Simulation summary

Within AM05, HfZrAl (Pm) (remark: doubtful: it includes the strain energy of another functional's geometry) is found to have a ΔE_mix vs. P-62m Zr2Al and P-62m Hf2Al of 10.14 meV/atom. SrCuGe3 (I4mm) was studied in rev-vdW-DF2 (remark: without LO-TO splitting), where its highest phonon wavenumber at q = 0 (without LO–TO splitting) equals 207 cm^-1. LaLiZn2Al (Imm2) was studied in PET-OMat-S (machine-learned potential) (remark: without LO-TO splitting), where its highest phonon wavenumber at q = 0 (without LO–TO splitting) equals 408 cm^-1. Within DFT-PBEsol, Nb3Fe3Ni3InGa2 (Imm2) is found to have a volume of 13 Å3/atom. Within rVV10, SeO2 (selenium dioxide) (Aea2) is found to have a volume of 16 Å3/atom. In experiments on SeO2 (P42/mbc), the volume is 14.65 Å³/atom (173 K, diffraction). Within DFT-HSE06, SrZn2Al2 (P4/mmm) is found to have a bulk modulus B0 of 57 GPa. K2CdZrO4 (I-4) was studied in DFT-r2SCAN (remark: doubtful), where its hole conductivity effective mass (directional harmonic mean) equals 2.991 m_0. CaB2O4 (calcium metaborate) (Cccm) was studied in SevenNet-0 (machine-learned potential), where its volume equals 10 Å3/atom. Experimentally, CaB2O4 (Pccn) has a volume of 10.35 Å³/atom (diffraction). BaGeO (R-3m) (constrained to the BaGeF lattice) was studied in HSE12s, where its theoretical electronic band gap equals 0.0 eV. Within DFT-r2SCAN, In5N4As (Imm2) is found to have a volume of 18 Å3/atom. Al5C3N (P6_3mc) ((10-10) in-plane biaxial strain of +1.5%) was studied in DFT-HSE06, where its theoretical Eg^dir equals 2.448 eV. Mg2SeI2 (P-3m1) was studied in DFT (LDA), where its theoretical Eg^dir equals 2.686 eV. Within DFT-r2SCAN, Li3MoO3F3 (R3) (+2% equibiaxial strain in (0001), other strain components zero) is found to have an E(ε) − E(0) of 3.977 meV/atom and a mean in-plane normal stress in the tension-positive convention of 2.987 GPa. Within SevenNet-l3i5 (machine-learned potential), ordered Ba1.25Sr0.75Au (Cm) is found to have a polycrystalline shear wave velocity of 0.940 km/s and a Debye temperature from elastic constants of 84.42 K. LaSe2 (lanthanum diselenide) (Immm) was studied in DFT-r2SCAN, where its longest center-to-vertex distance in the La coordination polyhedron equals 3.259 angstrom. Within rVV10+SOC, α-O (C2/m) is found to have a net magnetization of 1.0 μ_B/atom. Within DFT-r2SCAN, rock-salt CaO (Fm-3m) (-1.6% uniaxial strain along [110]) is found to have a volume of 14 Å3/atom. Experiment gives unstrained CaO (Fm-3m) a volume of 13.91 Å³/atom (diffraction). Within GFN1-xTB (tight binding), 3C-silicon carbide ((110) in-plane biaxial strain of +0.5%) is found to have a volume of 11 Å3/atom. As measured, unstrained SiC (F-43m) has a volume of 10.35 Å³/atom (diffraction). YAgZn (P-6m2) was studied in PET-OMAD-S (machine-learned potential), where its volume equals 20 Å3/atom. Within DD-r2SCANH, Li2MgCdAs2 (P-4m2) is found to have a theoretical Eg^dir of 1.780 eV. YFI2 (P6_3/mmc) ((11-20) in-plane biaxial strain of -1.5%) was studied in rVV10 (remark: without LO-TO splitting), where its highest phonon wavenumber at q = 0 (without LO–TO splitting) equals 291 cm^-1. Ba3Ti2O7 (Fmm2) (uniaxial strain ∥ [010]: -2.25%) was studied in SevenNet-0 (machine-learned potential), where its volume equals 15 Å3/atom. Within DFT-PBEsol, CdGa4P4Se (R3m) is found to have a hole conductivity effective mass (directional harmonic mean) of 0.220 m_0. Within DFT-r2SCAN, FrKF2 (R-3m) ((0001) in-plane biaxial strain of -1.2%) is found to have a relative change in the (0001) interplanar spacing of 1.219 %. Within DFT-HSE06, TiSi4C5 (I-4) (+3.6% biaxial strain in the (001) plane) is found to have a theoretical electronic band gap of 2.7 eV. Within DFT-HSE06, Zn3SSeTe (Cm) is found to have an electron band mass of 0.15 m_0. Within DFT-r2SCAN, Rh3PtGa2 (P-3m1) (constrained to the Rh3NiGa2 lattice) is found to have a mean distance to the closest neighbouring atom of 2.503 angstrom and a ⟨dNN⟩ (Pt site, 14-fold coordination) of 2.738 angstrom. Within DFT-r2SCAN, W3VC4 (P-6m2) is found to have a density of 13.31 g/cm^3, a mean distance to the closest neighbouring atom of 2.170 angstrom, an a-axis length of 2.899 angstrom, a unit cell dimension c of 11.15 angstrom and a ⟨dNN⟩ (V site, 6-fold coordination) of 2.147 angstrom. Within PET-OMat-S+D3(BJ) (machine-learned potential), ZrSe2 (R-3m) (-0.75% biaxial strain in the (0001) plane) is found to have a volume of 25 Å3/atom. Ba4SrN2S2 (C2/m) was studied in r2SCAN+SOC, where its formation energy from the elements equals -1.3 eV/atom. BeHg3Te4 (P-43m) was studied in TASK, where its theoretical electronic band gap equals 0.8 eV. Within r2SCAN+SOC, Cd3PBrI2 (Pm) is found to have a theoretical Eg^dir of 1.697 eV.